Simulation summary

| crystal | symmetry | system | theory | remark | result | experiment |
|---|---|---|---|---|---|---|
| Li<sub>2</sub>SbAsO<sub>6</sub> | R3 | - | r2SCAN | - | theoretical density 4.923 g/cc; average nearest-neighbor distance 1.896 Å; unit-cell parameter a 5.022 Å; unit-cell edge length c 14.20 Å; mean bond length at the As site for 6-fold coordination 1.851 Å; mean bond length at the Sb site for 6-fold coordination 1.989 Å | - |
| HfSe | - | slab model of the (11-20) surface, about 9 Å thick, with Te for the outermost Se | PBEsol | - | DOS within ~0.2 eV of E<sub>F</sub> 0.628 states/eV per atom | - |
| Al<sub>4</sub>InP<sub>3</sub>As<sub>2</sub> | Cm | neutral phosphorus vacancy defect (site 2 of 3), 30-atom cell | PBE | - | average outward movement of the atoms coordinating the defect site -0.146 Å; maximum host-atom displacement 0.530 Å | - |
| (100) AgLi<sub>3</sub>Cl<sub>3</sub>Br surface | I4mm | 12.9 Å film | HSE03 | - | theoretical E<sub>g</sub> (direct) 4.620 eV | - |
| (101) AuNa<sub>2</sub> surface | I4/mcm | 8.7 Å film | r2SCAN+SOC | doubtful: it includes the strain energy of another functional's geometry | surface energy per unit area 0.40 J m⁻² | - |
| Sn<sub>2</sub>Si<sub>3</sub>C<sub>5</sub> | P3m1 | phosphorus substituting for carbon (site 5 of 5), 1 in 15 | PBE | - | substitutional energy 0.82 eV | - |
| SnSb | P4/mmm | (100) surface, 15.5 Å film | PBE | - | electron work function 4.02 eV | - |
| AlGa<sub>2</sub>P<sub>3</sub> | I-4m2 | - | MACE-MPA-0 (machine-learned potential) | - | volume 20.8 Å3/atom | - |
| Si<sub>3</sub>C | P-4m2 | phosphorus substituting for carbon, 1 in 8 | PBE | - | DOS within ~0.4 eV of E<sub>F</sub> 0.102 states/eV per atom | - |
| tetragonal NaTaO3 | P4/mbm | neutral H interstitial, 30-atom cell, from the pure elements | PET-OMat-S+D3(BJ) (machine-learned potential) | - | E<sub>f</sub> 2.86 eV | - |
| zinc blende CdSe | F-43m | - | PBE+D4 | - | volume 28.9 Å3/atom | CdSe (P63mc): volume 28.05 Å³/atom (diffraction) |
| Pt2SiGe | Pmc21 | (010) surface, 6.1 Å film | PBE | - | DOS within ~0.2 eV of E<sub>F</sub> 0.572 states/eV per atom | - |
| (100) InScN<sub>2</sub> surface | C2/m | 6.9 Å film | PBE | - | E<sub>vac</sub> − E<sub>VBM</sub> 4.09 eV | - |
| NbFeSb | F-43m | (110) surface, 16.8 Å film | r2SCAN | doubtful | average nearest-neighbor distance 2.494 Å; z<sub>max</sub> − z<sub>min</sub> of the slab's atomic positions 15.03 Å; shortest interatomic distance 2.344 Å | - |
| W<sub>2</sub>NbCN<sub>2</sub> | P-6m2 | - | LDA | - | unit-cell parameter a 2.888 Å; unit-cell edge length c 8.471 Å | - |
| NiCoSi<sub>4</sub> | P4/mmm | gallium substituting for cobalt, 1 in 4 | AM05 | - | DOS within ~0.4 eV of E<sub>F</sub> 0.298 states/eV per atom | - |
| WGeSi | Cmcm | - | PBE | - | unit-cell parameter a 4.656 Å; unit-cell parameter b 8.078 Å; unit-cell edge length c 4.645 Å | - |
| AlAgRuTi | F-43m | - | PBE | - | volume 15.3 Å3/atom | - |
| rhombohedral BN | - | two-dimensional (2D) nanosheet, 3 layers | LDA (VWN) | - | m<sub>e</sub>* 0.49 mₑ | - |
| R8 Ge | - | - | LDA | - | volume 19.8 Å3/atom | Ge (Fd-3m): volume 22.64 Å³/atom (298 K, diffraction) |
| In<sub>4</sub>FeMnO<sub>8</sub> | F-43m | - | PBE | not the ground state; doubtful: it includes the strain energy of another functional's geometry | enthalpy of formation -1.50 eV/atom | - |
| rock salt YSb | Fm-3m | - | PBE | - | isotropic shear modulus μ (Hill approximation) 36.11 GPa; E<sub>VRH</sub> 90.32 GPa; C<sub>11</sub> 145.5 GPa; C<sub>12</sub> 17.79 GPa; C<sub>44</sub> 24.18 GPa; VRH Poisson's ratio 0.251 | - |
| Pd6ZnHg | P-6m2 | neutral Zn-on-Pd antisite (site 1 of 2), 24-atom cell, from the pure elements | r2SCAN | doubtful: it includes the strain energy of another functional's geometry | E<sub>f</sub> -0.98 eV | - |
| (110) InYN<sub>2</sub> surface | P4/mmm | 4.8 Å film | PBE | - | electron work function 3.61 eV | - |